Simulation summary

MACE-MPA-0 (machine-learned potential) run on triclinic Ga2Cu2STe3 in P1, no. 1 finished: cell volume per atom = 26 Å3/atom
rev-vdW-DF2 run on GaP5 in C2/c, at 6 GPa finished: cell volume per atom = 16 Å3/atom
DFT (PBEsol) run on BeCu2GeS4 in Fmm2 (remark: doubtful: it relaxed to a cell whose proportions differ from the given one's by over 8%) finished: cell volume per atom = 17 Å3/atom
r2SCAN meta-GGA run on orthorhombic CdAu2GeS4 in Pmn21, no. 31 finished: cell volume per atom = 23 Å3/atom
r2SCAN meta-GGA run on monoclinic SnCd2Sr3Ge in C2/c, no. 15 finished: cell volume per atom = 32 Å3/atom
MACE-MPA-0 (machine-learned potential) run on monoclinic Al5NbTi6 in P2/m, no. 10 finished: cell volume per atom = 17 Å3/atom
vdW-DF2 run on NiAs-type VS in P63/mmc finished: cell volume per atom = 15 Å3/atom [measured: volume 14.21 Å³/atom (diffraction)]
r2SCAN meta-GGA run on tetragonal HgFe8 in I4/mmm, no. 139 finished: cell volume per atom = 13 Å3/atom
DFT (PBEsol) run on monoclinic SnZnCu2S4 in Pm, no. 6 finished: cell volume per atom = 20 Å3/atom [measured: SnZnCu2S4 (I-4): volume 20.02 Å³/atom (293 K, diffraction)]
PET-OMat-S (machine-learned potential) run on cubic PbMn7 in Fm-3m, no. 225 finished: cell volume per atom = 13 Å3/atom
optPBE-vdW run on rhombohedral GeI3 in R-3, no. 148 finished: cell volume per atom = 45 Å3/atom
PET-OMAD-S (machine-learned potential) run on hexagonal SnTi in P63/mmc, no. 194 finished: cell volume per atom = 26 Å3/atom
PET-OMat-S (machine-learned potential) run on tetragonal Au3Ge in I4/mcm, no. 140, pressure: 9 GPa (remark: doubtful: it relaxed to a cell whose proportions differ from the given one's by over 8%) finished: cell volume per atom = 17 Å3/atom
AM05 run on cubic RuTi3 in Fm-3m, no. 225, pressure: 5 GPa finished: cell volume per atom = 15 Å3/atom
r2SCAN meta-GGA run on rhombohedral Zn7Se6Te in R3m, no. 160 finished: cell volume per atom = 24 Å3/atom
EAM (force field) run on Pd2Pb in P63/mmc finished: cell volume per atom = 20 Å3/atom